| Formula | Space group | System | Theory | Remark | Result | measured |
|---|---|---|---|---|---|---|
| HfSnPt2Se8 | P2/m, no. 10 | In incorporated on the Hf sublattice, 1/4 substitution | r2SCAN+D3(BJ) | - | theoretical widest gap near the Fermi level 0.386 eV; theoretical gap between filled and empty levels 0.000 eV | - |
| CsLiMgS2 | C2/m, no. 12 | P incorporated on the S sublattice (5-fold site), 1/12 substitution | evGW0@r2SCAN | doubtful | theoretical widest gap near the Fermi level 2.486 eV | - |
| Cs3KS2 | P-4m2 | neutral Cs vacancy (site 1 of 3), 24-atom cell | DD-r2SCANH | doubtful: the k-mesh, or the interpolation on it, may be too coarse | theoretical widest gap near the Fermi level 2.955 eV; theoretical gap between filled and empty levels 0.617 eV | - |
| ordered InP0.125As0.75Sb0.125 | Fmm2, no. 42 | neutral interstitial Li atom, 32 atoms per supercell | HSE06 | - | theoretical widest gap near the Fermi level 0.334 eV; theoretical gap between filled and empty levels 0.000 eV | - |
| ordered Mg0.4Zn0.6Se0.6Te0.4 | Cm, no. 8 | neutral missing Zn atom (site 3 of 3), 30 atoms per supercell | DD-RSH-CAM | - | theoretical widest gap near the Fermi level 2.381 eV; largest spin moment on one atom 0.011 μB | - |
| ordered Ge0.75Si0.25 | P3, no. 143 | Sb incorporated on the Si sublattice (site 1 of 3), with 11.1% antimony | HSE06 | - | theoretical widest gap near the Fermi level 0.537 eV; theoretical gap between filled and empty levels 0.000 eV | - |
| KTaO3 | C2/m, no. 12 | - | HSE06 | - | theoretical widest gap near the Fermi level 5.727 eV; theoretical gap between filled and empty levels 5.727 eV | KTaO3 (cubic perovskite, Pm-3m): band gap = 3.62 eV (286 K, second of two analyses of same data, Faraday effect) |
| Zn4P6N12O | I-43m, no. 217 | - | GW (G₀W₀@r2SCAN) | - | theoretical widest gap near the Fermi level 4.806 eV; theoretical gap between filled and empty levels 4.806 eV | - |
| CdCN2 | R-3m, no. 166 | vanadium incorporated on the Cd sublattice, with 6.25% vanadium | HLE16 | - | theoretical widest gap near the Fermi level 1.671 eV; theoretical gap between filled and empty levels 1.671 eV | - |
| Ba2ZrSnO6 | Fm-3m, no. 225 | - | HSE06 | - | theoretical widest gap near the Fermi level 5.942 eV; theoretical gap between filled and empty levels 5.942 eV | BaZr0.5Sn0.5O3 (alloy, Pm-3m): band gap = 4.2 eV (UV-vis diffuse reflectance at room temperature) |
| AgBC4N4 | P-43m | Au substituting for Ag, 1 in 4 | HSEsol | - | theoretical widest gap near the Fermi level 5.234 eV; theoretical gap between filled and empty levels 5.234 eV | - |
| Cd3Zn3S4Se2 | P-4m2, no. 115 | P incorporated on the Se sublattice, 1/4 substitution | LDA | doubtful | theoretical widest gap near the Fermi level 0.626 eV | - |
| Ti3Pt2NiGe3 | P3m1 | neutral Ti vacancy (next to 6 Ge, 3 Ni and 1 Pt), 36-atom cell | PBEsol | - | theoretical widest gap near the Fermi level 0.694 eV; theoretical gap between filled and empty levels 0.000 eV | - |
| ordered In0.125Ga0.25Al0.625P | Pm, no. 6 | - | GW (G₀W₀@PBE) | - | theoretical widest gap near the Fermi level 2.193 eV; theoretical gap between filled and empty levels 2.193 eV | - |
| GeCu2O4 | C2/c, no. 15 | Au incorporated on the Cu sublattice, 1/8 substitution | MN15 | doubtful: a hybrid seldom loses a moment, so this one has probably kept a false state from its start | theoretical widest gap near the Fermi level 2.949 eV; theoretical gap between filled and empty levels 2.949 eV; net spin moment of the cell 0.001 μB; largest spin moment on one atom 0.707 μB | - |
| KScS2 | R-3m, no. 166 | N incorporated on the S sublattice, with 12.5% nitrogen | vdW-DF2 | - | theoretical widest gap near the Fermi level 1.898 eV; theoretical gap between filled and empty levels 0.000 eV | - |
| rhombohedral LiNbO3 | R3c, no. 161 | - | r2SCAN+rVV10 | - | theoretical widest gap near the Fermi level 3.933 eV; theoretical gap between filled and empty levels 3.933 eV | band gap = 4.2 eV (trigonal, single crystal) |
| CrMoF6 | R-3 | - | HSE06 | - | theoretical widest gap near the Fermi level 2.949 eV; theoretical gap between filled and empty levels 2.949 eV; largest spin moment on one atom 2.441 μB | - |
| Cs2GeSe4 | C2/m | - | GAM | - | theoretical widest gap near the Fermi level 1.758 eV; theoretical gap between filled and empty levels 1.758 eV | - |
| Cd5ZnSe5Te | Pmm2, no. 25 | In incorporated on the Cd sublattice (site 5 of 5), 1/10 substitution | HSE06 | - | theoretical widest gap near the Fermi level 0.795 eV; theoretical gap between filled and empty levels 0.000 eV | - |
| Cs5H4Br | C2/m, no. 12 | neutral missing H atom (site 1 of 2), 30 atoms per supercell | HSE06 | - | theoretical widest gap near the Fermi level 2.603 eV; theoretical gap between filled and empty levels 0.968 eV; net spin moment of the cell 1 μB; largest spin moment on one atom 0.018 μB | - |
| CaCu3Sn4O12 | Im-3, no. 204 | neutral missing Sn atom, 40 atoms per supercell | DD-r2SCANH | doubtful | theoretical widest gap near the Fermi level 1.318 eV | - |
| ordered Cd0.375Hg0.375Zn0.25Se | Cmm2, no. 35 | neutral missing Se atom (next to 3 Hg and 1 Zn), 32 atoms per supercell | HSE06 | - | theoretical widest gap near the Fermi level 1.317 eV; theoretical gap between filled and empty levels 1.317 eV | - |
| keutschite (AgCu2AsS4) | - | neutral interstitial H atom, 40 atoms per supercell | HSE06 | - | theoretical widest gap near the Fermi level 1.090 eV; theoretical gap between filled and empty levels 0.000 eV | - |